First-principles data

GaAl3N3As in Pm, -0.8% uniaxial strain along [100] | r²SCAN | average volume per atom 13 Å^3/atom
HfNb5Pd2 in Immm, -2% biaxial strain in the (100) plane | r²SCAN (remark: without LO-TO splitting) | highest Γ-point phonon frequency 233 cm-1
BaGa<sub>2</sub>Se<sub>2</sub>Te<sub>2</sub> in Cccm | GGA-PBEsol | effective mass of electrons 0.31 mₑ
Sc<sub>3</sub>GaAl<sub>2</sub>N<sub>6</sub> in P3m1 | GGA-PBEsol | average volume per atom 12 Å^3/atom
YSc<sub>3</sub>S<sub>4</sub> in Pm-3m | GGA-PBEsol | bulk modulus B 107 GPa
Ga<sub>4</sub>N<sub>2</sub>PAs in I-42m | DFT-LDA (remark: doubtful: it includes the strain energy of another functional's geometry) | E<sub>f</sub> -0.3 eV atom⁻¹
bismuth orthotantalate in P2/c | r²SCAN | E<sub>f</sub> -2.4 eV atom⁻¹
rhombohedral barium titanium oxide in R3m, under 15 GPa | HSE | theoretical smallest direct gap 3.414 eV [lab value: BaTiO3 (tetragonal, P4mm) at ambient pressure: smallest direct gap = 3.05 eV (single crystal, 298 K, from k^2 extrapolation, optical absorption edge)]
Ni<sub>4</sub>In<sub>7</sub>Sn in P-43m | MACE-MPA-0 (machine-learned potential) | E<sub>f</sub> -0.2 eV atom⁻¹
Zn<sub>2</sub>SnSiO<sub>6</sub> in R3, (11-20)-plane biaxial strain: +2.4% | GGA-PBEsol | strain energy per atom 11.95 meV per atom | average of the two in-plane principal stresses (tension taken as positive) 7.822 GPa
LaNiSiN in P4/nmm | GGA-PBEsol | intrinsic resistivity at 300 K 20 uOhm cm
TiWAl in I4mm | optB88-vdW | density of states N(E) averaged over approximately E<sub>F</sub> ± 0.2 eV 1.093 states/eV per atom | average Fermi velocity 2.236 10⁵ m/s | single-crystal elastic constant C11 190.7 GPa | single-crystal elastic constant C12 193.9 GPa | single-crystal elastic constant C13 116.6 GPa | single-crystal elastic constant C33 216.4 GPa
ScInS<sub>2</sub> in P6<sub>3</sub>/mmc | GGA-PBEsol | shear modulus (VRH average) 33.37 GPa | E<sub>VRH</sub> 83.14 GPa | relative energy vs. the R3m polymorph -14.76 meV per atom | ν<sub>VRH</sub> 0.246 | v<sub>L</sub> (polycrystal) 4.775 km s⁻¹
Ba3Au2Hg2As4 in P-3m1 | revPBE0 | theoretical E<sub>g</sub> 0.8 eV
BiSbS<sub>3</sub> in Pmn2<sub>1</sub> | r2SCAN+D3(BJ) | lowest zone-center optical phonon frequency (negative if imaginary) 18.54 cm-1
magnesium wolframate in C2/c | GW (G0W0@HSE06) | theoretical E<sub>g</sub> 6.3 eV [lab value: MgWO4 (wolframite, monoclinic, P2/c): band gap = 4.06 eV]
ReFe<sub>2</sub>In in Fm-3m | r²SCAN (remark: doubtful) | average volume per atom 14 Å^3/atom
Heusler VCo<sub>2</sub>Al | PET-OMat-S (machine-learned potential) | frequency of the highest optical mode at Γ in the computed cell 375.0 cm-1
Y3HfO in Pm-3m | GGA-PBEsol (remark: without LO-TO splitting) | highest Γ-point phonon frequency 339 cm-1
TiGeO<sub>4</sub> in P2<sub>1</sub>/c | HSE (remark: doubtful: it includes the strain energy of another functional's geometry) | relative energy vs. the I-4m2 polymorph 2.90 meV per atom
Sc<sub>3</sub>InN<sub>4</sub> in Pmmm, (010)-plane biaxial strain: +2.4% | GGA-PBEsol (remark: without LO-TO splitting) | highest Γ-point phonon frequency 570 cm-1
Mg4RhAu in P4/mmm, on the lattice of Mg4RhCu | GGA-PBEsol | c-axis resistivity scaling figure of merit (ρ<sub>0λ</sub>) 18.21 10⁻¹⁶ Ω m²
Rb<sub>3</sub>CuI<sub>2</sub> in Immm, (001) in-plane biaxial strain of +1.5%, no out-of-plane cell relaxation | LDA+U | strain energy per atom 1.706 meV per atom | average of the two in-plane principal stresses (tension taken as positive) 0.409 GPa
LiYAuGa in F-43m | GGA-PBEsol | average volume per atom 18 Å^3/atom